zirconium disulfide (ZrS₂) (Fd3̄m), (001) face, t_film = 10.3 Å | MS-B86bl | ionization potential 5.87 eV [expt.: ZrS2 (P-3m1): ionisation energy = 6.9 eV (single crystal, (001) face, photoemission threshold)]
ordered Mg₀.₅Cd₀.₂₅Hg₀.₂₅Se₀.₂₅Te₀.₇₅ (Pm) | DFT-r2SCAN | density 5.219 g/cm³ | mean distance to the nearest neighbour 2.716 Å | lattice constant a 7.403 Å | lattice constant b 4.531 Å | lattice constant c 7.811 Å | β of the conventional cell 90.19 °
Sc4Pt2AuAg (R-3m), (11-20) surface, 9.3 Å film | DFT-PBEsol | work function 3.61 eV
Ta2VMo3 (P4/mmm) | DFT (LDA) (remark: doubtful: it includes the strain energy of another functional's geometry) | energy of formation -0.14 eV per atom